Calculated properties

* Cl2Hg3O2 [P21/c]: HSE06 calculated VBM–CBM gap 1.31 eV
* BiDyLiRh [F-43m]: r2SCAN (remark: 4f moments left out) magnetic moment per atom 0.00 μB per atom
* NaS2Sb [Cc]: r2SCAN average volume per atom 25.4 Å³ per atom [experimental value: NaS2Sb (P-1): volume = 23.95 Å³/atom (diffraction)]
* Mg2PN3 [Cmc21]: r2SCAN+rVV10 formation energy per atom -1.18 eV atom⁻¹
* AgH2Rh [R-3m]: r2SCAN r2SCAN electron-phonon resistivity at 300 K in the lowest-resistivity direction 7.62 μΩ cm
* YCu3Ga2 [Cmmm]: r2SCAN average volume per atom 15.4 Å³ per atom
* BBe2LiS4 [Pmn21]: r2SCAN magnetic moment per atom 0.00 μB per atom
* SnS [P21/m], gap: HSE06, wavelength: 589, thickness: 500: r2SCAN with independent particles and HSE06's gap, where absorption reaches 1 per μm (remark: by direct transitions alone, 0.58 eV above the indirect gap) threshold energy hν for an absorption coefficient of 1 per micron 1.21 eV
* P2VW [Imm2]: PBEsol average volume per atom 13.6 Å³ per atom
* LaPS4 [Pnnm]: r2SCAN+rVV10 formation energy per atom -1.30 eV atom⁻¹
* GaInMg2 [Pmmm]: r2SCAN formation energy per atom -0.13 eV atom⁻¹
* LaRhSe [F-43m]: r2SCAN electronic part of the relative permittivity at the r²SCAN level 14.02